First-principles data

At the r2SCAN+rVV10 level, SnHf<sub>3</sub>Se<sub>7</sub>Te in P3m1 shows a volume per atom of 26.3 Å³ per atom.

At the mBEEF level, CrB-type ScSi in Cmcm shows a volume per atom of 18.1 Å³ per atom.

At the r2SCAN meta-GGA level, full-Heusler SnNi<sub>2</sub>Nb shows a volume per atom of 14.5 Å³ per atom. In the lab, it shows a volume of 14.58 Å³/atom (diffraction).

At the PET-OMAD-S (machine-learned potential) level, Hg<sub>2</sub>MgS<sub>3</sub> in P-3m1 shows a volume per atom of 19.4 Å³ per atom.

At the DFT (PBEsol) level, Zn<sub>2</sub>SnCdTe<sub>4</sub> in Ama2 shows a volume per atom of 32.8 Å³ per atom.

According to TM, PbZrSr<sub>2</sub>O<sub>6</sub> in C2/m has a volume per atom of 14.4 Å³ per atom.

According to r2SCAN meta-GGA, SnIn<sub>2</sub>Cu<sub>2</sub>Sb in R3m has a volume per atom of 21.7 Å³ per atom.

At the MS2 level, RhMnTiGe in F-43m shows a volume per atom of 13.1 Å³ per atom.

According to MACE-MPA-0 (machine-learned potential), PdNiPt<sub>8</sub>La<sub>2</sub> in P6<sub>3</sub>/mmc has a volume per atom of 18.7 Å³ per atom.

According to MACE-MPA-0 (machine-learned potential), Mo3Rh2Cu3 in R32 has a volume per atom of 14.3 Å³ per atom.

According to r2SCAN meta-GGA, PbIn<sub>2</sub>Ca in P4/mmm has a volume per atom of 27.1 Å³ per atom.

According to r2SCAN meta-GGA, Ni2B in I4/mcm has a volume per atom of 8.5 Å³ per atom. As measured, Ni2B (I4/mcm) has a volume of 8.82 Å³/atom (diffraction).

According to PET-MAD-S 1.6 (machine-learned potential), NbS (niobium monosulfide) in P-6m2 (+2% biaxial strain in the (10-10) plane) has a volume per atom of 16.1 Å³ per atom. In experiments on unstrained NbS (P-6m2), the volume is 15.55 Å³/atom (diffraction).

According to HSE06 hybrid DFT, Zn<sub>3</sub>Ag<sub>4</sub>MgCa<sub>2</sub> in P-4m2 has a volume per atom of 21.5 Å³ per atom.

According to HSE06 hybrid DFT, HgNaPS<sub>4</sub> in I-4 has a volume per atom of 27.0 Å³ per atom.

At the r2SCAN meta-GGA level, NiCo in P4/nmm shows a volume per atom of 10.6 Å³ per atom.